compound & symmetry & case & method & remark & result & experiment \\
\hline
TaCdF7 & Cmcm, no. 63 & - & r²SCAN & - & calculated density 4.66 g/cm³; signed distance to the hull of all other phases (positive above) 8 meV/atom; E_coh per atom 4.85 eV per atom & - \\
Al9Ga10In17N36 (25 nm thick) with Na-O defects & - & - & HSE06 configuration-coordinate curves & - & nonradiative electron capture barrier 0.110 eV & - \\
CuI:Li,Cd ([Li] = 10^15.1 cm⁻³, [Cd] = 10^15 cm⁻³) grown at 290 °C with anion share 0.85 & - & - & HSE (33% exact exchange) defect energies with mass action & - & log10 p (cm^-3) 20.35; compensating charge density (log10 of the value in cm⁻³) 12.57; log₁₀(solubility/cm⁻³) 20.58; chemical-potential supersaturation -0.363 eV & - \\
BiErGeO5 & Pbca, no. 61 & - & r²SCAN & - & cell volume per atom 14 Å^3/atom & volume 13.86 Å³/atom (diffraction) \\
Os2TiSi2 & I4/mmm, no. 139 & - & r²SCAN & - & cell volume per atom 14 Å^3/atom & - \\
Al3In2Cu5O10 & P-1, no. 2 & - & r²SCAN & - & calculated density 5.77 g/cm³; E_coh per atom 5.02 eV per atom & - \\
10^18.5 cm⁻³ Zn-doped GaAs from growth at 400 °C and anion share 1 & - & - & our DFT code (r2SCAN) & - & log10 p (cm^-3) 18.50; acceptor level above the valence band maximum 0.0222 eV; chemical-potential supersaturation -0.237 eV & - \\
HF with acetic acid, 200 °C, 15000 Pa & - & - & PySCF (B3LYP, small basis) & the pressure is the additive's, beside 1,000 Pa of HF & helper-assisted transition-state energy on nitride -0.25 eV; additive's share of the nitride etching rate 0.82; additive-assisted transition-state energy on oxide 0.00 eV; log₁₀[ER_nitride/(nm/min)] -1.92; log10 of the selectivity ratio in favor of nitride 2.11 & - \\
orthorhombic neodymium gallium oxide & - & neutral O vacancy & r²SCAN & 4f moments left out & vacancy-induced change in total magnetic moment 0.00 μ_B & - \\
CaBaSi (100) & Pnma, no. 62 & - & PBE & - & surface formation energy 0.5 J/m² & - \\
Pd3Ca & Pm-3m, no. 221 & - & PBE & - & E_f -0.5 eV per atom & - \\
ThLa3ON3 & Pm-3m, no. 221 & - & r²SCAN & - & E_f -2.0 eV per atom & - \\